First-principles data

We ran DFT-r2SCAN on Si substituting for Ga in LaGa (C2/c) (1 in 14) and found that its unit-cell edge length a is 4.588 Å, its b-axis lattice constant is 11.52 Å, its length of lattice vector c is 4.221 Å, its mean dopant-site bond length (CN = 2) is 2.561 Å and its lattice volume change on a per-atom basis is -0.616 %.

When orthorhombic LaCoIr (Imma) is calculated with DFT-r2SCAN, the unit-cell edge length a is 5.210 Å, the b-axis lattice constant is 5.470 Å and the length of lattice vector c is 7.339 Å.

When orthorhombic TiCo (Cmcm) is calculated with DFT-r2SCAN, the unit-cell edge length a is 2.942 Å, the b-axis lattice constant is 17.71 Å, the length of lattice vector c is 4.002 Å, the ρ is 6.806 g/cm3, the ⟨dNN⟩ is 2.424 Å and the avg. distance from Co to its 11 NNs is 2.636 Å.

When Ni_Ir in hexagonal Ru₂IrCo (P6̄m2) (25% Ni doping) is calculated with DFT-PBEsol, the unit-cell edge length a is 2.660 Å, the length of lattice vector c is 16.49 Å, the mean dopant-site bond length (CN = 12) is 2.601 Å and the lattice volume change on a per-atom basis is -1.664 %.

When monoclinic Nb₅Mo (C2/m) is calculated with DFT-PBEsol, the unit-cell edge length a is 7.953 Å, the b-axis lattice constant is 4.575 Å, the length of lattice vector c is 5.629 Å, the ρ is 9.089 g/cm3, the ⟨dNN⟩ is 2.791 Å and the avg. distance from Mo to its 8 NNs is 2.802 Å.

When N_O (2-fold site) in glaserite-type Rb₃NaRu₂O₈ (substitution level 1/24) is calculated with DFT-PBEsol, the unit-cell edge length a is 6.045 Å, the length of lattice vector c is 7.895 Å, the mean shortest interatomic distance from the doping site is 1.673 Å and the lattice volume change on a per-atom basis is 0.130 %.

When ZrCoZn4 (Pmma) is calculated with DFT-r2SCAN, the unit-cell edge length a is 6.781 Å, the b-axis lattice constant is 4.047 Å and the length of lattice vector c is 6.477 Å.

When orthorhombic Ba₄GaTaO₈ (Cmmm) is calculated with DFT-r2SCAN, the unit-cell edge length a is 5.760 Å, the b-axis lattice constant is 13.25 Å and the length of lattice vector c is 5.750 Å.

When In_Ga (9-fold site) in hexagonal SrAu₆Ga₄ (P6̄m2) (substitution level 1/12) is calculated with DFT-r2SCAN, the unit-cell edge length a is 7.469 Å, the length of lattice vector c is 4.368 Å, the mean dopant-site bond length (CN = 9) is 2.876 Å and the lattice volume change on a per-atom basis is 1.632 %.

When triclinic Ba₂GaAsO (P1̄) is calculated with DFT-r2SCAN, the unit-cell edge length a is 4.421 Å, the b-axis lattice constant is 6.619 Å and the length of lattice vector c is 9.831 Å.

We ran DFT-r2SCAN on orthorhombic ZrGe₂Si₃N₈ (Imm2) and found that its unit-cell edge length a is 5.743 Å, its b-axis lattice constant is 5.822 Å and its length of lattice vector c is 8.181 Å.

When full-Heusler TiRu₂Sn is calculated with DFT-r2SCAN, the unit-cell edge length a is 6.261 Å, the ρ is 9.981 g/cm3, the ⟨dNN⟩ is 2.711 Å and the avg. distance from Sn to its 8 NNs is 2.711 Å.

We ran DFT-r2SCAN on tetragonal Mg₃Au₂Zn (P4/mmm) and found that its unit-cell edge length a is 3.306 Å, its length of lattice vector c is 9.580 Å, its ρ is 8.439 g/cm3, its ⟨dNN⟩ is 2.815 Å and its minimum atomic pair distance r_min is 2.799 Å.

When Nb_Pt in monoclinic Sr₃CuPtO₆ (C2/c) (substitution level 1/4) is calculated with DFT-r2SCAN (remark: not the ground state), the unit-cell edge length a is 9.337 Å, the b-axis lattice constant is 9.768 Å, the length of lattice vector c is 6.732 Å, the mean dopant-site bond length (CN = 6) is 1.999 Å and the lattice volume change on a per-atom basis is 0.812 %.

We ran DFT-r2SCAN on tetragonal Ni₇GaAs₂ (I4/mmm) and found that its unit-cell edge length a is 3.639 Å and its length of lattice vector c is 18.60 Å.

We ran DFT-r2SCAN on Sr_Ba in tetragonal Ba₂IrPt₃Ge₄ (P4̄m2) (substitution level 1/8) and found that its unit-cell edge length a is 4.418 Å, its length of lattice vector c is 10.49 Å, its mean dopant-site bond length (CN = 16) is 3.386 Å and its lattice volume change on a per-atom basis is -0.863 %.

When Pt_Co (next to 12 Co) in cubic Co₂₁B₆Ge₂ (Fm3̄m) (substitution level 1/21) is calculated with DFT-PBEsol, the unit-cell edge length a is 10.36 Å, the mean dopant-site bond length (CN = 12) is 2.501 Å and the lattice volume change on a per-atom basis is 1.591 %.

When Fe_Pt in cubic PtAg₃ (Pm3̄m) (substitution level 1/8) is calculated with DFT-r2SCAN, the unit-cell edge length a is 4.049 Å, the mean dopant-site bond length (CN = 12) is 2.854 Å and the lattice volume change on a per-atom basis is -0.172 %.

When hexagonal Ta₃NiS₆ (P6₃22) is calculated with DFT-PBEsol, the unit-cell edge length a is 5.704 Å and the length of lattice vector c is 11.68 Å. In the lab, it shows a = 5.737, c = 11.942 Å (ordered 2s-NbS2 superstructure, X-ray powder diffraction).

We ran DFT-r2SCAN on rhombohedral Mg₃Rh₃Bi (R3̄m) and found that its unit-cell edge length a is 8.908 Å and its length of lattice vector c is 5.407 Å.

When Pd_Cu in orthorhombic AgCu₂PS₄ (Pmn2₁) (6.25% Pd doping) is calculated with DFT-r2SCAN, the unit-cell edge length a is 7.632 Å, the b-axis lattice constant is 6.290 Å, the length of lattice vector c is 6.178 Å, the mean dopant-site bond length (CN = 4) is 2.466 Å and the lattice volume change on a per-atom basis is 0.368 %.

When Sn_In (site 1 of 6) in rhombohedral In₆AlP₆As (R3m) (substitution level 1/18) is calculated with DFT-r2SCAN, the unit-cell edge length a is 4.169 Å, the length of lattice vector c is 71.25 Å, the mean dopant-site bond length (CN = 4) is 2.577 Å and the lattice volume change on a per-atom basis is 0.794 %.

When monoclinic Ba₂Cd₂As₃ (C2/m) is calculated with DFT-r2SCAN, the unit-cell edge length a is 17.33 Å, the b-axis lattice constant is 4.584 Å and the length of lattice vector c is 12.82 Å. As measured, Ba2Cd2As3 (C2/m) has a = 17.188, b = 4.547, c = 12.725 Å (170 K, X-ray diffraction, on the paper's own axes).

We ran DFT-PBEsol on Bi_Te (4-fold site) in monoclinic InGaSTe (Pm) (substitution level 1/8) and found that its unit-cell edge length a is 4.716 Å, its b-axis lattice constant is 4.058 Å, its length of lattice vector c is 10.67 Å, its mean dopant-site bond length (CN = 4) is 2.831 Å and its lattice volume change on a per-atom basis is -1.222 %.